DFT results

Al1 Ga1 Se2 Te2 Zn1 (P1) by r²SCAN and r²SCAN+rVV10 → index of refraction (polarization at polar angle 83° from z, azimuth 178° from x) 2.657, index of refraction (polarization at polar angle 61° from z, azimuth 84° from x) 2.677, index of refraction (polarization at polar angle 30° from z, azimuth −80° from x) 2.746
Ga4 O7 Sn1 (Pmn2$_{1}$) by DFT-r2SCAN → n$_{a}$ 1.903, refractive index for light polarized along the b axis 1.890, refractive index for light polarized along the c axis 1.852
O7 Si2 Sr1 Zr1 (C2) by DFT-r2SCAN → index of refraction (polarization at polar angle 16° from z, azimuth 180° from x) 1.758, refractive index for light polarized along the b axis 1.792, index of refraction (polarization at polar angle 74° from z, azimuth 0° from x) 1.806
Au2In2Se3S (C2) by DFT-r2SCAN → index of refraction (polarization at polar angle 80° from z, azimuth 180° from x) 2.781, refractive index for light polarized along the b axis 2.809, index of refraction (polarization at polar angle 10° from z, azimuth 0° from x) 2.876
CaP (P-62m) by DFT-r2SCAN → n (E ⊥ c) 2.467, refractive index for light polarized along the c axis 3.105
AgNO$_{3}$ (silver(I) nitrate) (R3m) by DFT-r2SCAN → n (E ⊥ c) 1.919, refractive index for light polarized along the c axis 1.588; vs observed: AgNO3 (Pbca): refractive index 1.744 (293 K), refractive index 1.729 (at 589 nm)
CaLa2S4 (I-42d) by DFT-r2SCAN → n (E ⊥ c) 2.570, refractive index for light polarized along the c axis 2.584; vs observed: CaLa2S4 (I-43d): refractive index 2.6 (single crystal, long-wavelength electronic limit n_inf, extrapolated)
Nb1 O24 P6 Sb3 (R3) by DFT-r2SCAN → n (E ⊥ c) 1.798, refractive index for light polarized along the c axis 1.772
wurtzite cadmium sulphide (P6$_{3}$mc) by DFT-r2SCAN → n (E ⊥ c) 2.317, refractive index for light polarized along the c axis 2.333; vs observed: refractive index 2.44 (at 630 nm, in the basal plane), refractive index 2.45 (at 671 nm, along c)
Ba(AsF6)2 (P1) by r²SCAN and r²SCAN+rVV10 → index of refraction (polarization at polar angle 42° from z, azimuth −174° from x) 1.423, index of refraction (polarization at polar angle 48° from z, azimuth −6° from x) 1.429, index of refraction (polarization at polar angle 84° from z, azimuth 89° from x) 1.436
stannite copper cadmium germanium sulfide by DFT-r2SCAN → n (E ⊥ c) 2.817, refractive index for light polarized along the c axis 2.926
ScP$_{3}$O$_{9}$ (scandium metaphosphate) (Cc) by DFT-r2SCAN → index of refraction (polarization at polar angle 16° from z, azimuth 0° from x) 1.610, refractive index for light polarized along the b axis 1.614, index of refraction (polarization at polar angle 74° from z, azimuth 180° from x) 1.632